Task: estimate the r2SCAN, for the best-conducting or the mean polarisation result for Al2FeMn in Pmmm, No. 47 (remark: above a zero of ε1 at 0.59 eV that is too damped to count).
Answer: lowest plasmon energy (best-conducting or mean polarization) 17.87 eV

Task: estimate the r2SCAN+U result for VCdO3 in P-1, No. 2.
Answer: mean atomic volume 12 Å^3/atom
As measured, VCdO3 (Pnma) has a volume of 13.39 Å³/atom (diffraction).

Task: estimate the r2SCAN+rVV10 result for YCa2AsSe2 in Immm, No. 71.
Answer: ΔEf -2.1 eV/atom

Task: estimate the r2SCAN result for a (111)-oriented 3C-SiC surface in F-43m, No. 216 (remark: may be polar).
Answer: γ_surf 4.2 J m⁻²
In the lab, SiC (phase not stated) shows a mean surface energy of 2.8 J/m² (ceramic).

Q: What does Boltzmann equation in r2SCAN+U give for LiAg3Ni2O6 in C2/m (temperature: 300)?
A: The average lattice thermal conductivity at 300 K from the Boltzmann transport equation with r2SCAN+U is 25.94 W/m-K, the smallest principal value of the lattice thermal conductivity tensor at 300 K from the Boltzmann transport equation with r²SCAN+U is 21.77 W/m-K, the κL,max/κL,min at 300 K from the r²SCAN+U phonon BTE is 1.51, the mean relative phonon linewidth at 300 K (BTE, r2SCAN+U) is 0.93 % and the wave-like tunneling fraction of the lattice thermal conductivity at 300 K from the Boltzmann transport equation with r2SCAN+U is 1.14 %.

Q: What does r2SCAN give for a (0001)-oriented Hf6ON2 surface in P-31m, No. 162?
A: The work function φ is 4.4 eV.

Q: What does HSE06 give for TaCaSbO6 in P2/c, No. 13?
A: The ΔEf is -2.5 eV/atom.

Q: What does rev-vdW-DF2 give for As3Cl7 in P-1, No. 2?
A: The ρ is 2.53 g/cm³ and the E_compound − E_competing phases is 77 meV per atom.